DFT results

Formula; Space group; Case; Theory; Volume [Å³ per atom]; expt.
BiNaTe2; R-3m; -; MACE-MPA-0 (machine-learned potential); 33.6; -
CsPSSe2; Immm; -0.8% uniaxial strain along [100]; MS1; 36.5; -
BaSbAs; Amm2; at 4.5 GPa; vdW-DF; 31.5; -
AlAgV4C2; P-6m2; -; PBEsol; 12.0; -
CaZnAsF; P4/nmm; -; PBEsol; 16.9; -
Cd5SSe2Te2; R3m; -; HSE12s; 24.4; -
SnNiO3; R-3; -; HSE06; 11.1; -
Al3PtNb2; Cmmm; -; PET-OMAD-S (machine-learned potential); 15.6; -
InGaK2O4; P2/m; -; r²SCAN+D3(BJ)-ATM; 13.2; -
Au2Ba4AsP; P2/m; -; r2SCAN; 37.4; -
pyrite-type PdSe2; -; (001)-plane biaxial strain: +0.75%; OFR2; 19.8; unstrained PdSe2 (Pbca): volume 21.20 Å³/atom (diffraction)
Ag2Ni; I4/mmm; -; BEEF-vdW; 15.9; -